With r²SCAN, we obtain for Sn$_2$CoCu$_3$Ag$_2$ [Pm] a formation energy per atom of 0.17 eV/atom.
With r2SCAN+D3(BJ), we obtain for C$_4$H$_8$N$_{10}$O$_8$ [P$\bar{1}$] (under 3 GPa) a lattice parameter a of 5.618 angstrom, a cell length b of 6.999 angstrom, a unit-cell parameter c of 7.620 angstrom, a volumetric mass density of 2.119 g cm⁻³, a mean nearest-neighbor separation of 1.195 angstrom and a shortest center-to-vertex distance in the O coordination polyhedron of 1.221 angstrom. In the lab, C4H8N10O8 (P-1) shows a = 5.769, b = 7.321, c = 8.406 Å (single crystal, 296 K, single-crystal X-ray diffraction, on the paper's own axes).
Calculations on HfZrV4 [Cm] with HSE yield an electronic density of states near the Fermi level (within about 0.4 eV) of 0.922 states/eV per atom.
With PBEsol+D3(BJ), we obtain for C$_{16}$H$_{14}$IN$_3$Te$_2$ [P1] (remark: doubtful: it includes the strain energy of another functional's geometry) a formation energy per atom of 0.09 eV/atom.